In the lab, BiSBr (Pnma) shows a formation enthalpy of -168 kJ/mol (give or take 0.02, at 298 K, from decomposition pressures). When demicheleite-(Br) (BiSBr) (Pnma) is calculated with optB86b-vdW, the enthalpy of formation is -0.59 eV per atom.
As measured, Co2TiSi (Fm-3m) has a formation enthalpy of -245.6 kJ/mol (powder, 298 K, high-temperature direct synthesis calorimetry). When full-Heusler Co2TiSi is calculated with MACE-MPA-0 (a learned potential that was trained on PBE), at its own relaxed structure and not DFT's, the enthalpy of formation is -0.66 eV per atom.
When Li2In2GeS6 (#9) is calculated with r²SCAN+rVV10, the enthalpy of formation is -0.93 eV per atom.
Experimentally, CaCO3 (Pnma) has a formation enthalpy of -1207.1 kJ/mol (aragonite, 298 K). When aragonite CaCO3 (Pnma) is calculated with DFT-PBE, the enthalpy of formation is -2.25 eV per atom.
In the lab, FeAl2O4 (Fd-3m) shows a formation enthalpy of -1966.5 kJ/mol (hercynite, 298 K). We ran r²SCAN+D3 on hercynite (FeAl2O4) (remark: D3 may have made this false) and found that its enthalpy of formation is -2.77 eV per atom.
Experiment gives Ta2Al (P42/mnm) a formation enthalpy of -34.2 kJ/mol (298 K, Knudsen effusion mass spectrometry). We ran optB88-vdW on sigma-Ta2Al (#136) and found that its enthalpy of formation is -0.23 eV per atom.
When inverse Heusler Fe2CoSi (#216) is calculated with DFT (LDA), the enthalpy of formation is -0.35 eV per atom.
When PdPb2 (I4/mcm) is calculated with AM05, the enthalpy of formation is -0.20 eV per atom.
We ran PBE+D3 on YSAG (Y3Sc2Al3O12) and found that its enthalpy of formation is -3.47 eV per atom.
As measured, Bi2O2Se (I4/mmm) has a formation enthalpy of -437.7 kJ/mol (298 K, temperature dependence of measured decomposition pressure). When Bi2O2Se (#139) is calculated with HSEsol, the enthalpy of formation is -0.97 eV per atom.
Measurements on LaAlO3 (R-3c) find a formation enthalpy of -1801.6 kJ/mol (perovskite, 298 K). We ran PBE0 on rhombohedral LaAlO3 (#167) and found that its enthalpy of formation is -3.47 eV per atom.
When Th3P4-type Nd3Te4 is calculated with r²SCAN-L, the enthalpy of formation is -1.60 eV per atom.
When pyrite-type OsTe2 is calculated with DFT-HSE06, the enthalpy of formation is -0.27 eV per atom.
Measurements on MoO3 (Pnma) find a formation enthalpy of -737 kJ/mol. We ran r²SCAN0 on α-MoO3 (#62) and found that its enthalpy of formation is -1.95 eV per atom.
We ran RPBE on vacancy-ordered double perovskite Cs2TeI6 and found that its enthalpy of formation is -0.82 eV per atom.
We ran DFT-PBE on omeiite (OsAs2) (#58) and found that its enthalpy of formation is -0.21 eV per atom.